Q: What does PET-OMat-S (machine-learned potential) give for InGaZnO4 (space group R3m) (-1.5% biaxial strain in the (11-20) plane)?
A: The mean atomic volume is 12.0 Å^3/atom.

Q: What does r²SCAN-L give for Al$_{2}$Cu$_{2}$Pd$_{2}$TiZr (space group P$\bar{4}$m2) (+1.5% uniaxial deformation along [001])?
A: The mean atomic volume is 15.2 Å^3/atom.

Task: estimate the PET-MAD-S 1.6 (machine-learned potential) result for rhombohedral Al1 Ga1 In5 P7 (space group R3m, rhombohedral).
Answer: mean atomic volume 24.2 Å^3/atom

Task: estimate the HSE06+D3 result for Ga$_{7}$InTe$_{3}$Se$_{5}$ (space group P3m1) (biaxially strained by +3% in the (0001) plane).
Answer: mean atomic volume 28.9 Å^3/atom

Q: What does WC give for PbCaTe$_{2}$ (space group P4/mmm)?
A: The mean atomic volume is 32.5 Å^3/atom.

Task: estimate the DFT-r2SCAN result for Bi$_{2}$GeO$_{5}$ (space group Cmc2$_{1}$) (biaxially strained by -3% in the (001) plane).
Answer: mean atomic volume 14.0 Å^3/atom
When unstrained Bi2GeO5 (Cmc21) is measured, the volume is 14.46 Å³/atom (diffraction).

Q: What does DFT-r2SCAN give for InCo$_{2}$FeN (space group P4/mmm) (remark: doubtful)?
A: The mean atomic volume is 11.4 Å^3/atom.

Q: What does DFT-PBEsol give for HT-TiPtGe (space group Pnma)?
A: The mean atomic volume is 15.3 Å^3/atom.

Task: estimate the DFT-PBEsol result for CoSn$_{2}$N$_{2}$ (space group I4/mmm).
Answer: mean atomic volume 13.8 Å^3/atom

Task: estimate the DFT-r2SCAN result for Ru$_{3}$Ti$_{5}$ (space group Im$\bar{3}$m).
Answer: mean atomic volume 15.0 Å^3/atom

Q: What does PET-OMat-S+D3(BJ) (machine-learned potential) give for SnZnCu$_{2}$S$_{4}$ (space group Pmn2$_{1}$) (at 12 gigapascals)?
A: The mean atomic volume is 17.4 Å^3/atom.
In experiments on SnZnCu2S4 (I-4) at ambient pressure, the volume is 20.02 Å³/atom (293 K, diffraction).

Task: estimate the r²SCAN+D3(BJ) result for beta-GaS (space group P63/mmc) (+0.75% uniaxial strain along [11-20]).
Answer: mean atomic volume 21.5 Å^3/atom
In experiments on unstrained GaS (P63/mmc), the volume is 21.57 Å³/atom (diffraction).

Task: estimate the rev-vdW-DF2 result for Ge$_{4}$SeTe$_{3}$ (space group Pmc2$_{1}$) (biaxially strained by -1.5% in the (001) plane).
Answer: mean atomic volume 25.7 Å^3/atom

Task: estimate the DFT-r2SCAN result for MnRbCsCl$_{4}$Br$_{2}$ (space group I$\bar{4}$m2).
Answer: mean atomic volume 30.1 Å^3/atom

Task: estimate the MACE-MPA-0 (machine-learned potential) result for UPd2Si2 (space group I4/mmm).
Answer: mean atomic volume 17.1 Å^3/atom
Experiment gives UPd2Si2 (I4/mmm) a volume of 17.67 Å³/atom (diffraction).

Q: What does DFT-HSE06 give for NaBrF$_{2}$ (space group R$\bar{3}$m) (at 10 gigapascals)?
A: The mean atomic volume is 14.9 Å^3/atom.

Task: estimate the DFT-r2SCAN result for BiIn$_{2}$Ni$_{3}$ (space group P6/mmm) (P6/mmm ordering, 67% unlike pairs).
Answer: mean atomic volume 17.7 Å^3/atom

Q: What does HSE06+D3 give for C$_{4}$H$_{4}$N$_{8}$ (space group P2$_{1}$/c)?
A: The mean atomic volume is 10.5 Å^3/atom.
Measurements on C4H4N8 (P21/c) find a volume of 10.18 Å³/atom (100 K, diffraction).

Q: What does DFT-PBEsol give for ε1-Cu3Ge (space group Pmmn) (-2% uniaxial strain along [100])?
A: The mean atomic volume is 12.2 Å^3/atom.

Q: What does SevenNet-l3i5 (machine-learned potential) give for VHfAl$_{2}$N$_{4}$ (space group R3m)?
A: The mean atomic volume is 9.6 Å^3/atom.

Q: What does rVV10 give for C$_{22}$H$_{19}$NOSe (space group P1)?
A: The mean atomic volume is 10.0 Å^3/atom.
Experimentally, it has a volume of 10.32 Å³/atom (100 K, diffraction).

Q: What does SevenNet-0 (machine-learned potential) give for Zn$_{2}$Cd$_{5}$Se$_{7}$ (space group R3m) (biaxially strained by +1.5% in the (0001) plane)?
A: The mean atomic volume is 28.6 Å^3/atom.

Q: What does WC give for AlRh$_{7}$ (space group Fm$\bar{3}$m)?
A: The mean atomic volume is 13.7 Å^3/atom.

Task: estimate the DFT-PBEsol result for ZnPt$_{2}$Ge$_{2}$ (space group P$\bar{3}$m1) (at 8 gigapascals).
Answer: mean atomic volume 15.8 Å^3/atom

Task: estimate the DFT-PBEsol result for HgCd$_{2}$Mg$_{2}$Te$_{5}$ (space group Cm) (biaxially strained by +1% in the (001) plane).
Answer: mean atomic volume 34.2 Å^3/atom

Task: estimate the DFT-PBEsol result for Ni$_{4}$Pt (space group I4/mmm) (AFM stacking of FM (100) layers) (remark: doubtful: a label or description may not fit the structure that was computed).
Answer: mean atomic volume 11.4 Å^3/atom

Task: estimate the DFT-r2SCAN result for Pt$_{2}$MnZr (space group Pmmm) (remark: not the ground state).
Answer: mean atomic volume 16.4 Å^3/atom

Q: What does DFT-r2SCAN give for Cu$_{9}$Mn$_{2}$Sb (space group P4/mmm) (at 1.5 gigapascals)?
A: The mean atomic volume is 13.1 Å^3/atom.

Task: estimate the DFT-PBEsol result for SnZn$_{2}$GeN$_{4}$ (space group Pmn2$_{1}$) (biaxially strained by +1.5% in the (010) plane).
Answer: mean atomic volume 12.5 Å^3/atom

Q: What does LAK give for CaSbO$_{3}$ (space group R$\bar{3}$)?
A: The mean atomic volume is 13.9 Å^3/atom.

Q: What does DFT-HSE06 give for Lu$_{2}$YFr$_{3}$S$_{6}$ (space group C2/m) (at 2 gigapascals)?
A: The mean atomic volume is 27.9 Å^3/atom.

Task: estimate the MACE-MPA-0 (machine-learned potential) result for MgNa$_{2}$C$_{2}$O$_{6}$ (space group R$\bar{3}$).
Answer: mean atomic volume 11.0 Å^3/atom
Experiment gives MgNa2C2O6 (R-3) a volume of 10.52 Å³/atom (diffraction).